First-principles data

Tl5Br4I (C2/m) by mBEEF => calculated band gap 2.9 eV
SrB2C2 (I4/mcm, tetragonal) by HLE17 => calculated band gap 0.7 eV
francium manganese bromide (FrMnBr3) (P63/mmc, hexagonal) by HSE12s (remark: not the ground state) => calculated band gap 4.5 eV
Ag2HgGeSSe3 (Cm, monoclinic), (010) face, 8.3 Å thick by r²SCAN => calculated band gap 1.6 eV
ZrNH (F-43m, cubic), (110) face, 8.8 Å thick by r²SCAN => calculated band gap 1.7 eV
intermetallic LiSrBi (P4/nmm, tetragonal), (100) face, 9.6 Å thick by PBEsol => calculated band gap 0.3 eV
Y4Rh2Au (R-3m), (10-11) surface, 8.2 Å film by HSE06 => calculated band gap 0.0 eV
BaTiS3 (barium titanium sulfide) (P4mm, tetragonal) by HSE06 => calculated band gap 0.4 eV; vs observed: BaTiS3 (quasi-1D hexagonal, P63cm): band gap = 0.35 eV (polarised infrared transmission)
Pd8InAl2 (C2/m), (100) surface, 12.9 Å film by r²SCAN+D3(BJ) => calculated band gap 0.0 eV
Mo2Pd3 (I4/mmm) by PBEsol => calculated band gap 0.0 eV
intermetallic ScZrRuFe (F-43m, cubic) by HSE03 => calculated band gap 0.0 eV
CaP3 (C2/m), (100) surface, 7.9 Å film by mBEEF => calculated band gap 0.2 eV